Crystal, Space group, Case, Theory, Remark, Result, experiment
CsRb2TcO4, "I-4, tetragonal", -, DFT-r2SCAN, doubtful, hole effective mass (harmonic mean over directions) 5.512 m_e, -
Sr2Rh2GeSi, "P4mm, tetragonal", "(001) biaxial strain, ε_∥ = -3%, ε_⊥ = 0", DFT-PBEsol, -, density of states within about 0.2 eV of the Fermi energy 0.521 states/eV per atom; avg. in-plane stress (+ = tension) -5.894 GPa, -
VMnNi2, "I4/mmm, tetragonal", -, PBEsol+SOC, doubtful, calculated band gap 0.0 eV, -
Mn4FePtNi4, "P4mm, tetragonal", -, OFR2, -, density of states within about 0.2 eV of the Fermi energy 0.725 states/eV per atom; spin polarisation of the electronic states near the Fermi level -47.80 %; maximum local spin moment 3.580 Bohr magnetons, -
C14H24Si2, "C2/m, monoclinic", -, rVV10, -, calculated minimum vertical band gap 4.469 eV, -
Mg2HgZnS4, "R3m, rhombohedral", -, PBEsol+D3(BJ), doubtful: it includes the strain energy of another functional's geometry, formation energy from the elements -1.0 eV atom⁻¹, -
Mn5Zn, "Cmmm, orthorhombic", -, DFT (LDA), -, density of states within about 0.2 eV of the Fermi energy 1.031 states/eV per atom; spin polarisation of the electronic states near the Fermi level 46.06 %; maximum local spin moment 2.348 Bohr magnetons, -
wurtzite-derived Zn2PN3, -, "uniaxial strain ∥ [100]: +2.4%, transverse dimensions constant", DD-r2SCANH, -, calculated band gap 4.5 eV, "unstrained Zn2PN3 (Cmc21): band gap 3.7 eV (powder, diffuse reflectance)"